First-principles data

compound & space group & system & expt. & theory & remark & result \\
\hline
orthorhombic Sr2AgO3 & Immm & - & - & DFT (r2SCAN) & - & theoretical energy band gap 0.0 eV \\
orthorhombic Rb3NbO4 & Pnma & no spin & - & r²SCAN+U & - & atomic volume 22 Å³ per atom \\
cubic Ca2Y6BiSe7 & Fm-3m & - & - & DFT (r2SCAN) & - & width of the photon-energy range with indefinite permittivity 0.00 eV; CIELAB chroma C*_ab 13; CIELAB lightness 47; CIELAB a* 13; color coordinate b* -3; minimum ħω_p over polarizations 2.95 eV \\
triclinic BaLaY3Si3O13 & P-1 & - & - & hybrid DFT (HSE06) & - & BTE-calculated a-axis lattice thermal conductivity κ_L at T = 300 K at the HSE06 level 1.61 W m⁻¹ K⁻¹; lattice thermal conductivity along the b axis at 300 K from the Boltzmann transport equation with HSE06 1.90 W m⁻¹ K⁻¹; HSE06 lattice thermal conductivity κ_lat in the c direction at 300 K from the phonon Boltzmann equation 1.92 W m⁻¹ K⁻¹; Λ_50 at 300 K (phonon BTE, HSE06) 26.3 nm; HSE06-BTE average κ_lat at 300 K with no isotope scattering 1.85 W m⁻¹ K⁻¹; fraction of the scattering of heat-carrying phonons arising from four-phonon (4ph) processes in an HSE06 Boltzmann transport calculation at 300 K 9.1 % \\
monoclinic wolframite-type copper tungstate & - & - & CuWO4 (P-1): electronic permittivity = 4.5 (along c, fit to index dispersion from interference fringes) & HSE06, on the structure from r²SCAN+U & - & clamped-ion dielectric permittivity ε(∞) 5.01 \\
hexagonal ZrNb2C3 & P63/mmc & - & - & DFT (r2SCAN) & - & ΔH_f -0.7 eV/atom \\
ThBi2 & P4/nmm & - & - & r²SCAN+rVV10 & - & net transport spin polarization along the majority-spin direction 0.00 %; rms group velocity of electrons at the Fermi energy 8.30 10⁵ m/s; lowest plasma frequency ω_p along any direction 3.00 eV; ρλ 23.5 10⁻¹⁶ Ω m²; ρλ along the best axis 19.2 10⁻¹⁶ Ω m²; ρλ along the worst axis 41.9 10⁻¹⁶ Ω m² \\
rhombohedral YCr(BO3)2 & R-3 & - & - & r²SCAN+U & the magnetic order is undecided & highest magnetic moment on any atom 2.48 Bohr magnetons; μ_0M 0.34 T; min(E_non-FM) − E_FM 0.0 meV per magnetic atom \\
GaVO4 & P-1 & - & - & DFT (r2SCAN) & - & theoretical energy band gap 2.3 eV \\
ScCuAu & Cmcm & (130) surface & - & r²SCAN+rVV10 & - & work function Φ 3.9 eV \\
YB12 & Fm-3m & (110) surface & YB12 (Fm-3m): work function = 4.59 eV (298 K) & DFT (r2SCAN) & - & work function Φ 3.6 eV \\
orthorhombic KCo2Al8Si & Cmmm & - & - & DFT (r2SCAN) & - & D_calc 3.24 g/cm^3; energy relative to competing phases -11 meV/atom; cohesion energy 3.94 eV/atom; total density of states (TDOS) at E_F 0.12 per eV per atom \\